First-principles data

crystal	space group	functional	mean atomic volume [Å^3/atom]	lab value
CoAl6Ge2	P-62m	DFT-r2SCAN	15.8	-
hexagonal Rb₃Bi	P6₃/mmc, hexagonal	optB86b-vdW	50.1	-
Ba2 Nb1 O4	I4/mmm, tetragonal	r²SCAN+rVV10	15.9	-
cesium dithionate (Cs₂S₂O₆)	P6₃mc, hexagonal	DFT-r2SCAN	20.3	volume = 20.19 Å³/atom (diffraction)
Th2AgZn3	Pmm2	r²SCAN+rVV10	21.5	-
Mn2 Nd1 Si2	I4/mmm, tetragonal	DFT-r2SCAN	17.8	volume = 16.98 Å³/atom (diffraction)
Au1 La5 Te4	I4/mmm, tetragonal	r²SCAN+rVV10	33.1	-
Ba2LuAgO4	P4/mmm	DFT-r2SCAN	19.5	-
Al31 As24 Rh1 Sb8	R3m, rhombohedral	r²SCAN+rVV10	24.2	-
Bi2 Pd1 Pt1	P3̄m1, trigonal	r²SCAN+rVV10	22.5	-
barium orthoarsenate (Ba₃(AsO₄)₂)	R3̄m, rhombohedral	DFT-r2SCAN	15.8	volume = 15.63 Å³/atom (diffraction)
Mn1 O4 Zn2	Pbam, orthorhombic	DFT-r2SCAN	9.7	-
Co6 H1	P3̄m1, trigonal	DFT-r2SCAN	9.7	-
Ta1 Te6 Zr2	C2/m, monoclinic	vdW-DF-cx	27.8	-
Te2 Zr3	I4/mmm, tetragonal	optB86b-vdW	25.1	-
NaCl-type dysprosium monosulfide	-	DFT-r2SCAN	20.8	-